Calculations on double perovskite Ca$_{2}$CrTaO$_{6}$ with r2SCAN+U yield a largest local moment of 2.40 Bohr magnetons, a saturation magnetic polarisation J$_{s}$ of 0.00 T and an E(lowest non-FM order) − E(FM) of -9 meV per magnetic atom.

With rev-vdW-DF2, we obtain for MgClF (space group P4/nmm) a formation enthalpy of -2.7 eV atom⁻¹.

Calculations on ZrCo2Be2 (space group C2/m) with DFT-r2SCAN yield a total magnetic moment per atom of 0.0 μB/atom.

Calculations on Ce3Tl (space group Pm-3m) with DFT-r2SCAN yield a volume per atom of 30 Å³ per atom. Experiment gives Ce3Tl (Pm-3m) a volume of 31.46 Å³/atom (diffraction).

Calculations on the cesium thallium telluride CsTlTe$_{2}$ (space group I4/mcm) with DFT-HSE06 yield a calculated VBM–CBM gap of 1.1 eV.

Calculations on K5CoO2S (space group P4/mmm) with r2SCAN+rVV10 yield a calculated E$_{g}$ (direct) of 0.81 eV.

Calculations on the sodium gold hafnium selenide NaAu$_{3}$HfSe$_{4}$ (space group P$\bar{4}$3m) with DFT-HSE06 yield a calculated E$_{g}$ (direct) of 1.16 eV.

Calculations on the potassium cobalt manganese oxide KCoMn$_{2}$O$_{6}$ (space group C2/m) with r2SCAN+U yield a density of 3.77 g/cm3.